- calcite-type titanium borate in R-3c, rhombohedral: r²SCAN, Reuss's bound at 300 K Reuss bulk modulus at 300 K by r2SCAN 178.4 GPa
- Na4Zn3(AsO4)3Cl in P-43n: HSE06 theoretical least direct gap 5.21 eV
- rhombohedral In2AsTe in R-3m, rhombohedral: r2SCAN magnetic moment 0.00 μB/atom
- orthorhombic ruthenium disulphide in Pnnm, orthorhombic: r2SCAN density 5.95 g/cm³, energy above competing phases 31 meV/atom, cohesive energy 4.74 eV/atom [measured: RuS2 (Pa-3): cohesive energy = 4.87 eV per atom (heats of formation); RuS2 (pyrite, Pa-3): density = 6.23 g/cm³]
- trigonal Bi4Sb2Te3 in P-3m1, trigonal: r²SCAN+D4 theoretical least direct gap 0.55 eV
- monoclinic La2NiTiO6 in P21/c, monoclinic: r²SCAN+U largest atomic moment 1.64 μB, magnetisation 0.00 T, lead of parallel spins over the best other order -72 meV per magnetic atom [measured: ordered moment = 2.05 μB (for Ni, 1.5 K, neutron powder diffraction)]
- orthorhombic Ca3B7C11 in Amm2, orthorhombic: r2SCAN theoretical band gap 0.00 eV
- CuMgVO4(OH) in P212121: r2SCAN formation energy -2.00 eV/atom
- monoclinic Ca2W3O8(20-1) surface in Cm, monoclinic: r²SCAN+U (remark: perhaps lowered by a distortion) surface energy 1.23 J/m2
- monoclinic Cd2TiSnO6 in P21/c, monoclinic: HSE06, on the structure from HSEsol, of the electrons alone, at long wavelengths refractive index in HSE06 2.192, birefringence in HSE06 0.025
- K2Na2Sr2Hg2BiSbAs2 in Pm: r2SCAN volume 29.8 Å³/atom
- trigonal YAl7N8 in P3m1, trigonal: r2SCAN formation energy -1.54 eV/atom